{"formula": "KFeSe2", "sg": "C2/c", "xc": "PBE", "remark": "doubtful: it includes the strain energy of another functional's geometry", "ΔE_f [eV per atom]": -0.73}
{"formula": "W3MoS4Se4", "sg": "Pm", "xc": "PBE+D3(BJ)", "cell volume per atom [Å³/atom]": 18.6}
{"formula": "Zr2Ti2Hf3Si5", "sg": "C2", "xc": "SCAN", "density of states within about 0.4 eV of the Fermi energy [states/eV per atom]": 0.641}
{"formula": "ordered GeS1.75Se0.25", "sg": "P3m1", "case": "+2% biaxial strain parallel to (0001)", "xc": "PBE+D3(BJ)", "unit-cell parameter a [Å]": 3.502, "cell parameter along the c axis [Å]": 22.72, "theoretical density [g/cm^3]": 4.086, "average nearest-neighbor distance ⟨d_NN⟩ [Å]": 2.452, "min. S–1NN distance [Å]": 2.443, "longest S–neighbour distance in the first coordination sphere [Å]": 2.448}
{"formula": "Zr3C2N", "sg": "P63/mcm", "xc": "r²SCAN+D3(BJ)-ATM", "density of states within about 0.4 eV of the Fermi energy [states/eV per atom]": 0.308}
{"formula": "Sb2SSeI2", "sg": "P2_1/m", "xc": "PET-MAD-S 1.6+D3(BJ) (machine-learned potential)", "ΔE_f [eV per atom]": -0.51}
{"formula": "LiFe6P4", "sg": "P-6m2", "xc": "r2SCAN", "computed VBM–CBM gap [eV]": 0.00}
{"formula": "Fe2Co2Pd3Ni", "sg": "P2/m", "case": "+0.8% biaxial strain parallel to (001)", "xc": "PW91", "density of states within about 0.2 eV of the Fermi energy [states/eV per atom]": 0.916, "spin polarization around the Fermi energy [%]": -69.98, "largest single-site spin moment (m_max) [μ_B]": 3.076, "strain energy E_s [meV atom⁻¹]": 1.880, "average in-plane normal stress (+ tensile, − compressive) [GPa]": 2.890}
{"formula": "Ti3Mo3Si5", "sg": "Cm", "case": "at 6 GPa", "xc": "revTPSS", "density of states within about 0.4 eV of the Fermi energy [states/eV per atom]": 0.632}
{"formula": "InAlS3", "sg": "P6_3/mmc", "case": "[11-20] axis strained uniaxially by +0.5%", "xc": "PBEsol", "remark": "doubtful", "⟨ε_∞⟩": 7.659, "mean long-wavelength refractive index": 2.768}
{"formula": "beta-zinc diphosphate", "xc": "LDA", "electron effective mass m* [m0]": 0.41}
{"formula": "thallium gallium ditelluride", "sg": "R-3m", "xc": "PW91", "remark": "doubtful", "average v_F [10⁵ m/s]": 5.965}
{"formula": "BaCaHf2O6", "sg": "P4/mmm", "xc": "r2SCAN", "ΔE_f [eV per atom]": -3.56}
{"formula": "Os3Si", "sg": "Fm-3m", "xc": "MS2", "density of states within about 0.2 eV of the Fermi energy [states/eV per atom]": 1.270, "average v_F [10⁵ m/s]": 2.875}
{"formula": "ordered Sn0.5Ge0.5O2", "sg": "Cmmm", "case": "(001) biaxial strain, ε_∥ = +1%, ε_⊥ = 0", "xc": "PBE0@PBE", "computed smallest direct gap [eV]": 3.266}
{"formula": "Y3Sc2InN6", "sg": "P3m1", "xc": "PET-OMat-S (machine-learned potential)", "cell volume per atom [Å³/atom]": 13.4}
{"formula": "wurtzite ZnS", "sg": "P63mc", "case": "-2.4% uniaxial strain along [11-20]", "xc": "HSE06@PBE", "computed VBM–CBM gap [eV]": 3.38, "experimental value": "unstrained ZnS (2H, P63mc): band gap = 3.91 eV (2 K, gap at Gamma)"}
{"formula": "SnZn2CdO4", "sg": "Pm", "xc": "SevenNet-0 (machine-learned potential)", "K_0 [GPa]": 72}
{"formula": "Ir4SiPd", "sg": "P-6m2", "xc": "PBE", "theoretical density [g/cm^3]": 17.29, "average nearest-neighbor distance ⟨d_NN⟩ [Å]": 2.551, "unit-cell parameter a [Å]": 4.321, "cell parameter along the c axis [Å]": 5.364, "average distance from the Ir site to its first coordination shell [Å]": 2.768}
{"formula": "spinel Y2CdS4", "case": "at 0.5 GPa", "xc": "PBE0@PBE", "computed smallest direct gap [eV]": 2.828}
{"formula": "AlB7N8", "sg": "P-6m2", "xc": "rev-vdW-DF2", "computed smallest direct gap [eV]": 3.782}
{"formula": "hcp Co", "sg": "P63/mmc", "xc": "LDA", "density of states within about 0.2 eV of the Fermi energy [states/eV per atom]": 0.947, "average v_F [10⁵ m/s]": 3.403, "spin polarization around the Fermi energy [%]": -36.37, "largest single-site spin moment (m_max) [μ_B]": 1.529, "experimental value": "ordered moment = 1.71 μB (powder, for Co)"}
{"formula": "Ge3SSe2", "sg": "P-3m1", "case": "at 3 GPa", "xc": "B3LYP", "remark": "doubtful: the step to a band edge, which was taken from another method's bands, may not hold here", "computed VBM–CBM gap [eV]": 0.00}
{"formula": "HgMn3Te4", "sg": "P-3m1", "case": "FM", "xc": "LDA", "remark": "doubtful: it includes the strain energy of another functional's geometry", "ΔE_f [eV per atom]": 0.15}